DFT results

PBE+D3(BJ) predicts that WSSe [No. 164] (biaxial ε∥ = +1%, (0001) plane) has a perpendicular strain ε⊥ along the (0001) normal of -0.341 %.
PBE gives a 2D slab of AlBi₂SbTe₆ (remark: doubtful) an electron affinity of 4.14 eV.
LDA gives MnAuSb [No. 119] an atomic volume of 20.5 Å^3/atom. Experimentally, MnAuSb (F-43m) has a volume of 21.58 Å³/atom (diffraction).
PBE+U predicts that MnNa₂Ge₃O₉ [No. 176] has a formation enthalpy of -2.02 eV atom⁻¹.
PBE gives a 2D slab of ordered GeS₁.₅Se₀.₅ (remark: doubtful) an electron affinity of 5.66 eV.
PBEsol predicts that MgCu2-type Al₂Lu has a density of 6.718 g/cm^3, an average nearest-neighbor distance of 2.871 angstrom, a unit-cell edge length a of 7.678 angstrom and an average distance from the Lu site to its 16 nearest neighbors of 3.219 angstrom. When it is measured, the density is 6.552 g/cm³ (X-ray density) and a = 7.744 Å (powder XRD).
PBE predicts that MoP (molybdenum monophosphide) [No. 187] (remark: without LO-TO splitting) has a highest optical phonon frequency at Γ of 399 1/cm. In experiments on it, the highest zone-centre phonon is 409 cm⁻¹ (single crystal, Raman at room temperature).
PET-OMat-S (machine-learned potential) predicts that wurtzite InN [P63mc] (+1.5% uniaxial strain along [0001]) has an energy difference ΔE with respect to the unstrained lattice of 1.730 meV/atom and a uniaxial stress (tension positive) of 2.433 GPa.
PBE predicts that NiCo₃Si₄ [No. 146] (external pressure of 12 GPa) has a (V − V0)/V0 of -4.899 %.
PBEsol gives hexagonal lanthanum(III) oxide [No. 164] a unit-cell edge length a of 3.906 angstrom, a unit cell dimension c of 6.040 angstrom, a density of 6.779 g/cm^3 and an average nearest-neighbor distance of 2.419 angstrom. Measurements on it find a = 3.93, c = 6.139 Å (powder X-ray diffraction) and a density of 6.51 g/cm³ (hexagonal, X-ray).
r2SCAN gives ordered AlP₀.₈As₀.₂ [No. 8] a directional harmonic mean hole mass ⟨1/mh*⟩⁻¹ of 0.384 m₀.
r2SCAN gives ordered Sr₀.₅Ca₀.₅TiO₃ [No. 99] (biaxial ε∥ = +3.6%, (001) plane) an atomic volume of 12.4 Å^3/atom.
MACE-MPA-0 (machine-learned potential) predicts that Al₃Zr₂C₄ [No. 194] (+2% [11-20] uniaxial strain) has an energy difference ΔE with respect to the unstrained lattice of 4.854 meV/atom and a uniaxial stress (tension positive) of 6.283 GPa.
LDA predicts that Ga₂Al₃N₃Sb₂ [No. 160] has a formation enthalpy of -0.61 eV atom⁻¹.
revPBE gives AlYLu₂O₆ [No. 87] an effective mass of electrons of 0.37 m₀.
r2SCAN+SOC gives PdTh₂ [No. 140] (in the unit cell of Th₂Cu) (remark: doubtful) a density of electronic states g(E) within roughly 0.2 eV on either side of the Fermi level of 1.024 states/eV per atom.
PBEsol gives NiCoGeSi [No. 31] a unit-cell edge length a of 3.211 angstrom, a unit cell dimension b of 5.258 angstrom, a unit cell dimension c of 5.795 angstrom, a density of 7.411 g/cm^3 and an average nearest-neighbor distance of 2.282 angstrom.
PBEsol predicts that ordered Mg₀.₅Zn₀.₂₅Cd₀.₂₅O [No. 115] (+1% [110] uniaxial strain) has an energy difference ΔE with respect to the unstrained lattice of 0.195 meV/atom and a uniaxial stress (tension positive) of 0.536 GPa.
PBEsol predicts that ordered KTa₀.₅Nb₀.₅O₃ [No. 123] has a density of 5.864 g/cm^3, an average nearest-neighbor distance of 2.157 angstrom, a unit-cell edge length a of 3.988 angstrom, a unit cell dimension c of 7.977 angstrom and a minimum nearest-neighbour distance for Nb of 1.992 angstrom.
PBEsol gives ordered SrHf₀.₅Ti₀.₅O₃ [No. 25] an effective mass of electrons of 1.50 m₀.
r2SCAN gives scheelite-type thorium orthogermanate (biaxial ε∥ = +1.5%, (001) plane) an atomic volume of 13.0 Å^3/atom. Experiment gives unstrained ThGeO4 (I41/amd) a volume of 14.24 Å³/atom (diffraction).
PBEsol gives SnPdRhMn [No. 216] (external pressure of 15 GPa) a magnetization M of 1.02 μB per atom.
BLYP predicts that a 2D slab of ZrMoSe₂Te₂ has a density of electronic states g(E) within roughly 0.2 eV on either side of the Fermi level of 0.461 states/eV per atom, a degree of spin polarisation around EF of 66.19 % and a largest atomic spin magnetic moment of 1.927 Bohr magnetons.
MACE-MPA-0+D3(BJ) (machine-learned potential) predicts that GaAl2BSb4 [Pm] has a G_VRH of 26.99 GPa, an isotropic Young's modulus in the Voigt–Reuss–Hill (VRH) scheme of 71.49 GPa, a ν_VRH of 0.324, a Vickers hardness (empirical model) of 4.076 GPa, a polycrystalline longitudinal sound velocity of 4.572 km s⁻¹ and a vt (polycrystal) of 2.332 km s⁻¹.
r2SCAN+D3(BJ) predicts that SBr [No. 41] has an effective mass of electrons of 3.27 m₀.
PET-OMat-S (machine-learned potential) predicts that VTaN₂ [No. 156] (remark: doubtful: it relaxed to a cell whose proportions differ from the given one's by over 8%; without LO-TO splitting) has a highest optical phonon frequency at Γ of 548 1/cm.
PBEsol predicts that ordered Ge₀.₅Si₀.₅O₂ [No. 216] (in the unit cell of ZrSiO₄) (remark: doubtful) has an average high-frequency dielectric constant of 2.641 and a mean long-wavelength refractive index of 1.625.
GFN1-xTB (tight binding) predicts that a sheet of WMoS4 (+2% uniaxial strain in its plane, at right angles to a shortest lattice vector, other dimensions held) has an effective mass of electrons of 0.47 m₀.
PBE+D3(BJ) predicts that 1T-VS2 [P-3m1] (on the lattice of VSe2) has an average nearest-neighbor distance of 2.376 angstrom and an average distance from the S site to its 3 nearest neighbors of 2.376 angstrom.
rev-vdW-DF2 predicts that PHF₂ [No. 19] (biaxial ε∥ = -2.25%, (001) plane) (remark: doubtful) has an effective mass of electrons of 0.94 m₀.
optB88-vdW predicts that ordered In₀.₅Al₀.₅P₀.₂₅As₀.₇₅ [No. 6] has a directional harmonic mean hole mass ⟨1/mh*⟩⁻¹ of 0.388 m₀.
PBE+D3(BJ) gives CdI2-type stannic selenide (-1.5% [1-100] uniaxial strain) an energy difference ΔE with respect to the unstrained lattice of 1.640 meV/atom and a uniaxial stress (tension positive) of -1.369 GPa.